Calculated properties

## SrAgPO$_4$ in I$\bar{4}$, constrained to the CaAgPO$_4$ lattice
PBE0 results
calculated direct band gap: 5.236 eV

## K$_2$LaYO$_4$ in P2/m
DFT-r2SCAN results
remark: without LO-TO splitting
highest phonon wavenumber at q = 0 (without LO–TO splitting): 487 1/cm

## NaYIn$_2$Cl$_6$ in R3
rev-vdW-DF2 results
volume per atom: 28.7 Å³ per atom

## Mo$_2$Zn in P$\bar{3}$m1
DFT (LDA) results
average DOS within approximately ±0.2 eV of the Fermi level: 0.397 states/eV per atom
average Fermi velocity: 5.884 10⁵ m/s
Drude ħω_p (rms average over x, y and z): 5.069 eV
Drude ħω_p (ab-plane component): 5.327 eV
bare c-axis plasma frequency ω$_p$,c: 4.511 eV
ρ$_{0λ}$ averaged over transport directions: 12.76 10⁻¹⁶ Ω m²

## TiNbRh$_4$Al$_2$ in Pmm2, constrained to the TiNbCo$_4$Al$_2$ lattice
LAK results
remark: doubtful: the average over energy may be far from the value at the Fermi level itself, and can even change the other way
average DOS within approximately ±0.2 eV of the Fermi level: 0.563 states/eV per atom

## PbZn$_4$Te$_3$Se$_2$ in C2/m
DFT-r2SCAN results
average DOS within approximately ±0.2 eV of the Fermi level: 0.095 states/eV per atom

## Pd$_3$Au in I4/mmm, at 2 gigapascals
HISS results
remark: doubtful: it relaxed to a cell whose proportions differ from the given one's by over 8%
calculated band-gap energy: 0.00 eV

## SrSnV$_2$O$_8$ in P$\bar{3}$m1
DFT-HSE06 results
calculated direct band gap: 4.986 eV

## Mg$_2$VN$_3$ in C2/c
HISS+SOC results
calculated band-gap energy: 1.84 eV

## La$_4$Ag$_3$Zn in P4/mmm, at 4 gigapascals
DFT-HSE06 results
min. optical phonon freq. at Γ (imag. as negative): 42.53 1/cm

## ordered AgGa$_{1.5}$Al$_{1.5}$ in R32
DFT-PBEsol results
volume per atom: 16.8 Å³ per atom

## TiNbZn$_4$ in F$\bar{4}$3m
DFT-HSE06 results
heat of formation: -0.11 eV/atom

## BiRhI6 in C2, -2.25% uniaxial strain along [100], other dimensions held
SevenNet-l3i5+D3(BJ) (machine-learned potential) results
strain energy: 1.751 meV atom⁻¹
longitudinal stress in uniaxial tension (+) or compression (−): -0.689 GPa

## FeCdSn$_2$SbAs$_3$ in Cm
PET-OMat-S (machine-learned potential) results
remark: not the ground state
min. optical phonon freq. at Γ (imag. as negative): 44.91 1/cm

## Ru3CdSiGe in I4/mmm, tetragonal
rev-vdW-DF2 results
average DOS within approximately ±0.4 eV of the Fermi level: 0.630 states/eV per atom

## Cd$_2$HgSeTe$_2$ in Cm
DFT-HSE06 results
volume per atom: 33.2 Å³ per atom

## ordered Hg$_{0.5}$Zn$_{0.5}$S$_{0.5}$Se$_{0.5}$ in R3m
DFT-PBEsol results
heat of formation: -0.43 eV/atom

## SrZnO$_2$ (strontium zinc oxide) in R$\bar{3}$m, under biaxial strain of +2.4% in the (0001) plane, other dimensions fixed
PBEsol+D3(BJ) results
calculated band-gap energy: 2.28 eV
experimental value: SrZnO2 (Pnma): band gap = 3.95 eV (nanostructure, optical absorption edge)

## Mg$_2$YPt$_2$ in I4/mmm
DFT (LDA) results
heat of formation: -0.83 eV/atom

## Nb3Zn2In in P4/mmm
DFT-HSE06 results
average DOS within approximately ±0.2 eV of the Fermi level: 0.360 states/eV per atom
G$_{VRH}$: 66.56 GPa
isotropic Young's modulus in the Voigt–Reuss–Hill (VRH) scheme: 173.8 GPa
single-crystal elastic constant C11: 294.6 GPa
single-crystal elastic constant C12: 69.68 GPa
single-crystal elastic constant C13: 102.2 GPa

## RbAgHfF6 in P312
DFT-PBEsol results
heat of formation: -2.94 eV/atom

## Be$_2$Zn$_3$Se$_4$Te in R3m, -3% (11$\bar{2}$0) biaxial strain
SevenNet-0+D3(BJ) (machine-learned potential) results
remark: without LO-TO splitting
highest phonon wavenumber at q = 0 (without LO–TO splitting): 539 1/cm

## LiMgCuSn in F$\bar{4}$3m
PET-OMAD-S (machine-learned potential) results
remark: without LO-TO splitting
highest phonon wavenumber at q = 0 (without LO–TO splitting): 342 1/cm

## AlScO$_3$ in P2$_1$/m
evGW0@r²SCAN results
calculated band-gap energy: 7.30 eV

## TaNi$_2$Si$_2$ in I4/mmm
BLYP results
average DOS within approximately ±0.2 eV of the Fermi level: 0.501 states/eV per atom

## ordered Ti$_{0.25}$Zr$_{0.75}$S$_{0.25}$Se$_{1.75}$ in P3m1, +1% (0001) biaxial strain
rVV10 results
strain energy: 1.808 meV atom⁻¹
average in-plane stress (tensile positive): 1.190 GPa

## NaBaBi in F$\bar{4}$3m
PBEsol+D3(BJ) results
G$_{VRH}$: 9.15 GPa
isotropic Young's modulus in the Voigt–Reuss–Hill (VRH) scheme: 24.39 GPa
single-crystal elastic constant C11: 40.13 GPa
single-crystal elastic constant C12: 16.44 GPa
single-crystal elastic constant C44: 7.69 GPa

## Ba$_2$AuTlO$_4$ in P4/mmm
MACE-MPA-0 (machine-learned potential) results
min. optical phonon freq. at Γ (imag. as negative): -63.87 1/cm

## Ag$_2$UO$_4$ in I4/mmm
BLYP results
mean electronic dielectric constant ε$_∞$: 6.019
direction-averaged n(0): 2.453

## Hf$_4$PdZn in Cmmm
DFT-HSE06 results
remark: without LO-TO splitting
highest phonon wavenumber at q = 0 (without LO–TO splitting): 173 1/cm

## Ir2RhAl3 in Cmmm, -1% biaxial strain in the (001) plane
DFT-r2SCAN results
strain energy: 3.305 meV atom⁻¹
average in-plane stress (tensile positive): -3.912 GPa

## CsPbTlCl$_6$ in P312
MACE-MPA-0 (machine-learned potential) results
remark: without LO-TO splitting
highest phonon wavenumber at q = 0 (without LO–TO splitting): 257 1/cm